{"formula": "NiZrO3", "sg": "R-3, no. 148", "case": "+1.5% biaxial strain in the (10-10) plane", "xc": "DFT-r2SCAN", "volume [Å³/atom]": 12}
{"formula": "MnGa2Al6", "sg": "P-62m", "xc": "AM05", "volume [Å³/atom]": 15}
{"formula": "SbO", "sg": "P-3m1", "xc": "DFT (LDA)", "volume [Å³/atom]": 17}
{"formula": "hafnium dioxide (HfO2)", "sg": "Pnma, no. 62", "xc": "DFT-r2SCAN", "remark": "doubtful: two programs disagree under PBEsol", "volume [Å³/atom]": 12, "experimental value": "HfO2 (P21/c): volume = 11.53 Å³/atom (diffraction)"}
{"formula": "CuCd2GaS4", "sg": "I-4, no. 82", "xc": "PET-MAD-S 1.6 (machine-learned potential)", "volume [Å³/atom]": 22}
{"formula": "CsLiZnSe2", "sg": "I-4m2, no. 119", "xc": "DFT-r2SCAN", "volume [Å³/atom]": 26}
{"formula": "YSn3Sb4", "sg": "Pm-3m, no. 221", "xc": "DFT (LDA)", "volume [Å³/atom]": 28}
{"formula": "Co2ZnGe2", "sg": "P-3m1", "xc": "DFT-r2SCAN", "volume [Å³/atom]": 13}
{"formula": "Al5N2As3", "sg": "Cm, no. 8", "xc": "DFT-PBEsol", "volume [Å³/atom]": 17}
{"formula": "orthorhombic vanadia", "sg": "Pmmn, no. 59", "case": "+1.5% biaxial strain in the (100) plane", "xc": "DFT-r2SCAN", "volume [Å³/atom]": 13, "experimental value": "unstrained V2O5 (Pmmn): volume = 12.91 Å³/atom (diffraction)"}
{"formula": "PdAuCu", "sg": "I4mm", "xc": "EAM (force field)", "remark": "doubtful: it relaxed to a cell whose proportions differ from the given one's by over 8%", "volume [Å³/atom]": 15}
{"formula": "Hf2N2Se", "sg": "P-3m1", "xc": "DFT (LDA)", "volume [Å³/atom]": 14}
{"formula": "Sr4BaO5", "sg": "I4/mmm", "xc": "DFT-r2SCAN", "volume [Å³/atom]": 18}
{"formula": "Sr2MnSnO6", "sg": "I4/m, no. 87", "xc": "revM06", "volume [Å³/atom]": 12}
{"formula": "AgZn2AlS4", "sg": "I-42m", "xc": "DFT-r2SCAN", "volume [Å³/atom]": 20}
{"formula": "thallium bismuth selenide (TlBiSe2)", "sg": "R3m, no. 160", "xc": "PET-OMat-S (machine-learned potential)", "volume [Å³/atom]": 31}
{"formula": "Zn6S3TeSe2", "sg": "C2, no. 5", "xc": "DFT-r2SCAN", "volume [Å³/atom]": 22}
{"formula": "AgAl4", "sg": "R-3m", "xc": "DFT (LDA)", "volume [Å³/atom]": 16}
{"formula": "SrS3", "sg": "P-421m", "xc": "CAM-B3LYP", "volume [Å³/atom]": 23}
{"formula": "Ag3PoF", "sg": "Pm-3m, no. 221", "xc": "DFT (LDA)", "volume [Å³/atom]": 19}
{"formula": "CaLaPd2As2", "sg": "P-3m1", "xc": "DFT-HSE06", "volume [Å³/atom]": 22}
{"formula": "rocksalt lanthanum monoxide", "case": "+3% biaxial strain in the (001) plane", "xc": "DFT-r2SCAN", "volume [Å³/atom]": 18}
{"formula": "Li2MgCl2Br2", "sg": "Cmmm, no. 65", "xc": "MS1", "volume [Å³/atom]": 22}
{"formula": "chalcopyrite CuInS2", "sg": "I-42d", "xc": "PET-OMAD-S+D3(BJ) (machine-learned potential)", "volume [Å³/atom]": 20, "experimental value": "volume = 21.22 Å³/atom (diffraction)"}
{"formula": "Li2SnGeSe4", "sg": "Cm, no. 8", "xc": "DFT-HSE06", "volume [Å³/atom]": 25}
{"formula": "Na2MgZrSe4", "sg": "P2/m, no. 10", "case": "-0.5% biaxial strain in the (010) plane", "xc": "MACE-MPA-0 (machine-learned potential)", "volume [Å³/atom]": 23}
{"formula": "Hf4AuGa", "sg": "I422, no. 97", "xc": "HISS", "volume [Å³/atom]": 20}
{"formula": "In3AlN3Sb", "sg": "P3m1, no. 156", "xc": "HISS", "volume [Å³/atom]": 18}
{"formula": "titanium(II) sulfide (TiS)", "sg": "P-6m2, no. 187", "xc": "TM", "volume [Å³/atom]": 15, "experimental value": "TiS (R-3m): volume = 14.86 Å³/atom (diffraction)"}
{"formula": "cadmium(II) chloride (CdCl2)", "sg": "P4_2/mnm, no. 136", "xc": "MACE-MPA-0 (machine-learned potential)", "volume [Å³/atom]": 27, "experimental value": "CdCl2 (R-3m): volume = 24.94 Å³/atom (diffraction)"}
{"formula": "CaAsN", "sg": "P2_1/m, no. 11", "xc": "DFT-r2SCAN", "volume [Å³/atom]": 18}
{"formula": "β-zinc diphosphate", "sg": "C2/m, no. 12", "xc": "GAM", "volume [Å³/atom]": 11, "experimental value": "Zn2P2O7 (C2/c): volume = 10.96 Å³/atom (diffraction)"}